DFT results

* InO3H3 (Cc): DFT-r2SCAN density 4.51 g/cm³, cohesive energy 3.91 eV/atom [measured: InO3H3 (Im-3): density 4.4 g/cm³]
* Mg point defect in the Al6Ga30N36 host: HSE06 multiphonon capture (equal parabolas, linear coupling) plus radiative capture log10 of the hole capture coefficient -4.14 cm³/s
* Al10Ho3RbC10 (P21/m): DFT-r2SCAN (remark: 4f moments left out) magnetic moment 0.00 μB/atom
* SnK2TeO6 (R3): DFT-HSE06 calculated least direct gap 4.51 eV
* AlCuTe2 (Pmc21): r2SCAN+D4 density 5.31 g/cm³, energy above competing phases 11 meV/atom [measured: AlCuTe2 (chalcopyrite, I-42d): density 5.5 g/cm³]
* Ta2SrK2O7 (I4/mmm): DFT-HSE06 calculated least direct gap 4.10 eV
* Ti2Nb2CuZn (Pmma), (001) surface: PET-MAD, on structures that it relaxed and DFT didn't (remark: on (001), nearest to Cu) barrier to splitting gaseous H2 by a learned potential, which relaxed the structures 0.16 eV, transition-state energy for splitting H2 by a learned potential, which relaxed the structures 0.16 eV, energy of H2's fragments side by side by a learned potential, which relaxed the structures -1.30 eV
* Bi2GeTe4 (R-3m), compare: mixture: PBEsol against the same mixture energy in PBEsol above the mixture of its competing phases -16 meV per atom
* TiMgNd2O6 (P21/c), (11-2) surface plane: DFT-r2SCAN surface energy 1.34 J/m2
* Nb3Mg2Y2B12 (R-3m), (0001) surface plane: RPBE (remark: on (0001), nearest to Mg) barrier to splitting gaseous H2 in RPBE 0.79 eV, transition-state energy for splitting H2 in RPBE 0.79 eV, energy of H2's fragments side by side in RPBE -0.59 eV
* Te2I (P21/m): r2SCAN+rVV10 volume 36.7 Å³/atom [measured: Te2I (Pnma): volume 35.98 Å³/atom (diffraction)]
* Ir3AcB2 (P6/mmm), (20-21) surface plane: DFT-r2SCAN surface energy 1.44 J/m2